First-principles data

compound	symmetry	system	theory	remark	result	observed
tetragonal Pt2Si	-	strained +1.12% in shear between [100] and [001]	SevenNet-l3i5 (machine-learned potential)	doubtful: this method may have relaxed the cell to another structure than the given one; without LO-TO splitting	highest-frequency Γ mode without LO–TO splitting 288 cm⁻¹	-
alpha-Ca	-	-	MEAM (force field)	-	cell volume per atom 43 Å³/atom	volume = 43.63 Å³/atom (299 K, diffraction)
body-centered cubic Li	-	(111) biaxial strain, ε = -1.5%	DFT (LDA)	-	calculated electronic band gap 0.0 eV	unstrained Li (bcc, Im-3m): band gap = 0 eV (a metal, no gap)
InTi3Ge	Pm-3m	-	vdW-DF2	-	density of states within about 0.2 eV of the Fermi energy 1.201 states/eV per atom	-
AlB2-type ZrB2	-	at p = 2.5 GPa	DFT-r2SCAN	-	density of states within about 0.2 eV of the Fermi energy 0.099 states/eV per atom	-
stishovite (SiO2)	P42/mnm	at 7.5 GPa	DFT-PBEsol	-	lowest zone-center optical phonon frequency (negative if imaginary) 206.7 cm⁻¹; lattice thermal conductivity (κ_xx + κ_yy + κ_zz)/3 at 300 K 104.6 W/(m K); 300 K lattice thermal conductivity (LTC) transverse to the c axis 83.92 W/(m K); c-axis phonon thermal conductivity κ_ph at T = 300 K 145.8 W/(m K); directionally averaged lattice thermal conductivity at 300 K without isotope scattering 107.3 W/(m K)	SiO2 (P42/mnm) at ambient pressure: thermal conductivity = 80 W/(m K) (single crystal, 295 K, time-domain thermoreflectance)
NbTaC2	P4/mmm	-	WC	-	ΔE_f -0.7 eV/atom	-
CuInTe2	I-42d	at 6 GPa	PBEsol0	-	calculated lowest direct bandgap 1.497 eV	CuInTe2 (chalcopyrite, I-42d) at ambient pressure: band gap = 0.95 eV (298 K)